Simulation summary

Compound & Symmetry & System & Method & Volume [Å³/atom] & measured \\
\hline
SiGeS$_{4}$ & I$\bar{4}$, tetragonal & (1+1) SL & PET-OMat-S (machine-learned potential) & 24.4 & - \\
CrHfCN & Pmma, orthorhombic & (2+2) SL & r2SCAN+rVV10 & 10.7 & - \\
PdPt$_{2}$NiGe$_{2}$ & P3m1, trigonal & - & DFT-r2SCAN & 15.1 & - \\
Mo$_{2}$W$_{2}$Ir$_{2}$PtAg & Pm, monoclinic & (2+2) SL & SG4 & 14.9 & - \\
ZrTaV$_{4}$ & Pmma, orthorhombic & (2+2) SL & DFT-PBEsol & 15.3 & - \\
Co$_{2}$PtPdSi$_{2}$ & P$\bar{4}$m2, tetragonal & - & MACE-MPA-0 (machine-learned potential) & 13.9 & - \\
MnNiSi & Pnma & - & PET-OMat-S (machine-learned potential) & 12.0 & - \\
GdTi$_{2}$Ir$_{2}$ & I4/mmm, tetragonal & - & DFT-PBEsol & 18.9 & - \\
YSiGe & P2/c, monoclinic & (2+2) SL & DFT-HSE06 & 20.4 & - \\
3C-silicon carbide & - & - & DFT-PBEsol & 10.3 & volume 10.35 Å³/atom (diffraction) \\
ScHf$_{2}$P & Cmcm, orthorhombic & - & DFT-r2SCAN & 19.5 & - \\
Mo$_{3}$W$_{3}$Si$_{2}$ & R$\bar{3}$, rhombohedral & (2+2) SL & r2SCAN+D3(BJ)-ATM+SOC & 14.6 & - \\